Calculated properties

Within r²SCAN, CuBeInS3 in Cc is found to have a ρ_calc of 4.21 g/cm^3, an E_hull (compound itself excluded from the hull) of 36 meV/atom and an atomisation energy per atom of 3.96 eV atom⁻¹.
TaLuPb2O6 in R3, rhombohedral was studied in HSE06, where its computed smallest direct gap equals 4.07 eV.
MoMn2O4 in C2/c, monoclinic was studied in r2SCAN+U, where its ρ_calc equals 5.24 g/cm^3.
Within r²SCAN, MgAgAs-type PdHoSb (remark: 4f levels left out) is found to have a computed smallest direct gap of 1.10 eV.
Within rev-vdW-DF2, AuCl in Cmcm, orthorhombic is found to have an E_form of -0.22 eV atom⁻¹. In experiments on AuCl (I41/amd), the formation enthalpy is -35 kJ/mol, or -0.181 eV/atom (298 K).
Cr5KO2N4 in P-3m1, trigonal was studied in r²SCAN, where its E_form equals -1.28 eV atom⁻¹.
Within HSE06, CuBaSi2P3 in P2_1/m, monoclinic is found to have a computed bandgap of 1.12 eV.
WCaSr2O6 in C2/m, monoclinic was studied in HSE06, where its computed bandgap equals 4.55 eV. Measurements on WCaSr2O6 (double perovskite, P21/c) find a band gap of 3.51 eV (powder, optical gap quoted from earlier work).
V5F12 in C2/m, monoclinic was studied in r2SCAN+U, where its mean atomic volume equals 12.7 Å³/atom.
Mg2CeGe2 in P-3m1, trigonal was studied in PBE, where its ρ_calc equals 4.64 g/cm^3, its E_hull (compound itself excluded from the hull) equals -10 meV/atom and its atomisation energy per atom equals 3.46 eV atom⁻¹.
Within r²SCAN, CdHgSb2 in P2_12_12_1, orthorhombic is found to have a net magnetization of 0.00 μ_B/atom.
Within PBE, LiBaSb in Pnma is found to have a net magnetization of 0.00 μ_B/atom.
Ti4B5O in Cmcm, orthorhombic was studied in r²SCAN, where its E_form equals -1.40 eV atom⁻¹.
LiSrLa3MnO8 in Amm2 was studied in r2SCAN+U, where its ρ_calc equals 6.30 g/cm^3 and its E_hull (compound itself excluded from the hull) equals 5 meV/atom.
Within PBE, Cd2P3Cl in C2/c, monoclinic is found to have a mean atomic volume of 23.2 Å³/atom. In experiments on Cd2P3Cl (Cc), the volume is 22.13 Å³/atom (diffraction).
Within r2SCAN+rVV10, PbSO3 in R3m, rhombohedral is found to have a ρ_calc of 6.21 g/cm^3, an E_hull (compound itself excluded from the hull) of 179 meV/atom and an atomisation energy per atom of 4.31 eV atom⁻¹. In experiments on PbSO3 (scotlandite, monoclinic, P21/m), the density is 6.44 g/cm³ (calculated from X-ray cell).
Cs2LiFeO4 in I-4m2 was studied in r²SCAN, where its E_form equals -1.63 eV atom⁻¹.
AlBeAu2 in P2_1, monoclinic was studied in PBE, where its computed bandgap equals 0.00 eV.
Within G₀W₀@r2SCAN, CdS2O7 in P2_1, monoclinic is found to have a min. Eg^dir (G0W0, r2SCAN start) of 8.09 eV and a ΔEg (direct minus fundamental, G0W0 from r²SCAN) of 0.06 eV.
SnGe2O6 in P4_2/mnm, tetragonal was studied in r²SCAN, where its net magnetization equals 0.00 μ_B/atom.
CsLi2FeF6 in Immm was studied in r²SCAN, where its mean atomic volume equals 14.5 Å³/atom.
Within r2SCAN+U, orthorhombic YMnO3 in Pnma (gap: HSE06, wavelength: 589, thickness: 500) is found to have a computed Kane energy EP of the lowest direct interband transition of 0.00 eV.
CoMn6Ge6 in P6/mmm, hexagonal was studied in r²SCAN, where its site magnetic moment (max.) equals 2.52 μB, its μ_0M_s equals 1.04 T, its absolute value of the spin polarization at EF equals 49 % and its energy gain of the FM state over the most stable alternative spin configuration equals 17 meV per magnetic atom.
V3La2KO9 in C2/m, monoclinic was studied in r²SCAN, where its net magnetization equals 0.00 μ_B/atom.
Within r²SCAN, Ga2Rh4RuAs in Pbam, orthorhombic is found to have a ρ_calc of 10.91 g/cm^3, an atomisation energy per atom of 5.05 eV atom⁻¹ and an electronic density of states at the Fermi level N(EF) of 0.445 per eV per atom.
Within r2SCANh, RhNaS2 in R-3m, rhombohedral is found to have a mean atomic volume of 17.5 Å³/atom.
Ni3CaSiB in P6/mmm, hexagonal was studied in r²SCAN, where its net magnetization equals 0.00 μ_B/atom.
Within HSE06, PtLa2N2 in I4/mmm, tetragonal is found to have an E_form of -1.33 eV atom⁻¹.
Within r²SCAN, TlSrP in P6_3/mmc, hexagonal is found to have an E_form of -0.48 eV atom⁻¹.
Ag3PdMg2Gd2 in Pn-3m, cubic was studied in PBE, where its mean atomic volume equals 21.5 Å³/atom.
Within r2SCAN+U, Fe2Sr3O5Cl2 in I4/mmm, tetragonal is found to have a site magnetic moment (max.) of 3.76 μB, a μ_0M_s of 0.00 T and an energy gain of the FM state over the most stable alternative spin configuration of -298 meV per magnetic atom. In experiments on it, the ordered moment is 4.4 μB (for Fe, at a low temperature, by neutron diffraction, on a powder).
Within r2SCAN0, BeH2B2O5 in C2, monoclinic is found to have a mean atomic volume of 10.5 Å³/atom.